Calculated properties

With HSE06, we obtain for rhombohedral ThCeO$_{4}$ (R$\bar{3}$m, no. 166) a calculated direct band gap of 3.73 eV, a calculated band gap with SOC of 3.50 eV, a D$_{calc}$ of 8.75 g/cm^3 and an E$_{hull}$ (compound itself excluded from the hull) of 12 meV per atom.
With HSE06+D3, we obtain for HfS3 (P21/m) a calculated direct band gap of 1.97 eV, a D$_{calc}$ of 5.83 g/cm^3 and an E$_{hull}$ (compound itself excluded from the hull) of -75 meV per atom. In the lab, it shows a density of 5.7 g/cm³. In the lab, HfS3 (monoclinic ZrSe3-type, P21/m) shows a smallest direct gap of 2.3 eV (nanostructure, UV-vis-NIR absorption).
With HSE06, we obtain for Bi2Ta3Te5 (I-43m) a calculated direct band gap of 1.26 eV.
Calculations on hexagonal WV$_{2}$Se$_{3}$S$_{3}$ (P6$_{3}$cm, no. 185) with HSE06 yield a calculated direct band gap of 1.05 eV.
Calculations on monoclinic KMgPO$_{4}$·H$_{2}$O (Pc, no. 7) with r²SCAN yield a calculated direct band gap of 5.92 eV.
With r2SCAN0, we obtain for monoclinic GeSi$_{8}$As$_{7}$ (P2/m, no. 10) a calculated direct band gap of 2.08 eV, a D$_{calc}$ of 3.54 g/cm^3 and an E$_{hull}$ (compound itself excluded from the hull) of 31 meV per atom.
Calculations on orthorhombic ReErO$_{5}$ (C222$_{1}$, no. 20) with PBE0 (remark: 4f levels left out) yield a calculated direct band gap of 3.93 eV.
With HSE06, we obtain for zinc-blende cadmium selenide a calculated direct band gap of 1.47 eV, a calculated band gap with SOC of 1.34 eV, a D$_{calc}$ of 5.48 g/cm^3 and an E$_{hull}$ (compound itself excluded from the hull) of -432 meV per atom. As measured, it has a band gap of 1.67 eV (zincblende), a band gap of 1.7 eV (sphalerite, 300 K, direct) and a density of 5.66 g/cm³ (zinc blende).
With r2SCAN+U, we obtain for FeAl(BO3)2 (R-3) a calculated direct band gap of 2.72 eV.
With HSE06, we obtain for hexagonal HfBeSe$_{2}$ (P6$_{3}$mc, no. 186) a calculated direct band gap of 1.40 eV.
With HSEsol, we obtain for tetragonal MgThAsN (P4/nmm, no. 129) a calculated direct band gap of 1.66 eV, a D$_{calc}$ of 7.34 g/cm^3 and an E$_{hull}$ (compound itself excluded from the hull) of -58 meV per atom.
Calculations on monoclinic lanthanum vanadate (LaVO$_{4}$) (P2$_{1}$/c, no. 14) with HSE06 yield a calculated direct band gap of 5.25 eV.
Calculations on rhombohedral ZnSb$_{2}$Te (R3m, no. 160) with HSE06 yield a calculated direct band gap of 0.49 eV, a D$_{calc}$ of 5.71 g/cm^3 and an E$_{hull}$ (compound itself excluded from the hull) of 90 meV per atom.
Calculations on cubic gallium monochloride (GaCl) (Fm$\bar{3}$m, no. 225) with HSE06 yield a calculated direct band gap of 2.29 eV.
Calculations on MgAl2Si3O10 (P-1) with HSE06 yield a calculated direct band gap of 7.75 eV.
Calculations on tetragonal PdCs$_{2}$Se$_{16}$ (P$\bar{4}$b2, no. 117) with HSE06 yield a calculated direct band gap of 1.81 eV.